Computed values

According to DFT (r2SCAN), Cd<sub>5</sub>Se<sub>3</sub>Te<sub>2</sub> (No. 44) (on the lattice of Hg5Se3Te2) has a calculated electronic band gap of 0.88 eV. Experimentally, CdSe0.6Te0.4 (hexagonal, P63mc) has a band gap of 1.55 eV (film, optical absorption).

According to DFT (LDA), MgZn<sub>4</sub>SSe<sub>4</sub> (No. 160) (at 1.5 GPa) has a calculated electronic band gap of 1.61 eV.

At the SCAN level, GaAl3As4 (Cm) shows a calculated electronic band gap of 1.34 eV. As measured, Ga0.25Al0.75As (alloy, F-43m) has a band gap of 2.0 eV (300 K, indirect, Schottky barrier photoresponse).

At the DFT (LDA) level, Ga<sub>3</sub>In<sub>2</sub>As<sub>4</sub>Sb (No. 44) shows a calculated electronic band gap of 0.00 eV.

At the hybrid DFT (HSE06) level, orthorhombic zinc monoarsenide shows a calculated electronic band gap of 1.01 eV. Experiment gives it a band gap of 0.9 eV (diffuse reflectance).

At the LDA (VWN) level, 1T-zirconium(IV) telluride (+2% uniaxial strain along [11-20]) shows a calculated electronic band gap of 0.00 eV.

According to hybrid DFT (HSE06), Ag2CdZrS4 (I-42m) has a calculated electronic band gap of 2.31 eV.

At the BEEF-vdW level, TaSnSSe<sub>3</sub> (No. 156) (+3% shear strain between [11-20] and [1-100]) shows a calculated electronic band gap of 0.00 eV.

According to optB88-vdW, Rb<sub>2</sub>PdTe<sub>2</sub> (No. 71) has a calculated electronic band gap of 0.63 eV.

According to HSE12s, Ba3ZnO4 (R-3c) has a calculated electronic band gap of 3.64 eV.

At the PBEsol+DMFT level, Sc<sub>6</sub>Co<sub>2</sub>NiPt<sub>3</sub> (No. 107) shows a calculated electronic band gap of 0.00 eV.

At the hybrid DFT (HSE06) level, Rb2KAu3Bi2 (R-3m) (at 1 GPa) shows a calculated electronic band gap of 1.39 eV.

At the HISS level, NiCo5 (P2/m) (remark: doubtful: the cell isn't fully relaxed) shows a calculated electronic band gap of 0.00 eV.

At the DFT (r2SCAN) level, Fr2AsCl5 (I4mm) shows a calculated electronic band gap of 3.49 eV.

At the v2-sregTM level, Sn<sub>4</sub>S<sub>2</sub>Se<sub>5</sub>Te (No. 156) shows a calculated electronic band gap of 0.00 eV.

At the r²SCANh level, SrBi2SnO6 (R3) (at 4 GPa) shows a calculated electronic band gap of 4.04 eV.

According to hybrid DFT (HSE06), Al<sub>2</sub>SiS (No. 122) has a calculated electronic band gap of 1.75 eV.

According to RS-DDH, InLaTe<sub>2</sub> (No. 160) has a calculated electronic band gap of 0.99 eV.

According to SOGGA11-X, LiCa<sub>4</sub>B<sub>3</sub>N<sub>6</sub> (No. 229) has a calculated electronic band gap of 5.24 eV.

According to HISS+SOC, CsICl6 (R-3m) has a calculated electronic band gap of 2.61 eV.

At the hybrid DFT (HSE06) level, La2TaNbSe8 (C2) (on the lattice of Lu2TaNbSe8) shows a calculated electronic band gap of 0.50 eV.

According to DFT-PBEsol, Fe<sub>2</sub>Co<sub>2</sub>NiPt<sub>3</sub> (No. 69) has a calculated electronic band gap of 0.00 eV.

According to DFT (r2SCAN), BaPbF6 (R-3m) has a calculated electronic band gap of 3.87 eV.

According to PBE0, CdAsP (C2) has a calculated electronic band gap of 1.84 eV.

At the RS-DDH level, InGa<sub>3</sub>P<sub>2</sub>As<sub>2</sub> (No. 156) shows a calculated electronic band gap of 1.19 eV.

At the optB88-vdW level, bismuth oxyselenide (No. 139) shows a calculated electronic band gap of 0.35 eV.

At the GLLB-SC level, Zn<sub>2</sub>PbGeP<sub>4</sub> (No. 82) shows a calculated electronic band gap of 0.87 eV.

At the HSEsol level, cesium dibromoiodate(I) (No. 166) shows a calculated electronic band gap of 2.90 eV.

At the B1WC level, ZrOHI (No. 166) (on the lattice of ThOHI) shows a calculated electronic band gap of 3.48 eV.

According to hybrid DFT (HSE06), CuSn2 (Pnnm) has a calculated electronic band gap of 0.00 eV.

At the hybrid DFT (HSE06) level, Cd<sub>3</sub>SnS<sub>4</sub> (No. 123) (on the lattice of Pb3SnS4) shows a calculated electronic band gap of 0.00 eV.

According to N12-SX, Cu<sub>2</sub>In<sub>4</sub>SbPS<sub>4</sub> (No. 21) has a calculated electronic band gap of 0.60 eV.